GGA-PBE gives CuCo7 (P4/mmm) (biaxially strained by -1.5% in the (001) plane) a volume of 10.9 Å³/atom.

PBE0 predicts that ordered Hf0.5Zr0.5O2 (I-42m) has a calculated band gap of 6.71 eV.

vdW-DF2 gives SnReS3Te (P3m1) a density of states within about 0.2 eV of the Fermi level of 0.531 states/eV per atom.

GW (G0W0@LDA) gives CuAu-ordered Ga2AsP (P-4m2) a calculated band gap of 1.60 eV. Experimentally, GaP0.5As0.5 (alloy, F-43m) has a band gap of 2.05 eV.

GGA-PBEsol gives a sheet of MoSe2 an ionization energy of 5.36 eV.

PET-OMat-S (machine-learned potential) gives fluorite-type LaH2 (Fm-3m) a volume of 15.1 Å³/atom. In the lab, it shows a volume of 15.17 Å³/atom (diffraction).

PW91 predicts that ordered AlP0.5As0.5 (P3m1) has a calculated band gap of 1.81 eV.

GW (G0W0@LDA) gives antifluorite dilithium sulfide (biaxially strained by +1.2% in the (110) plane) a calculated band gap of 5.10 eV.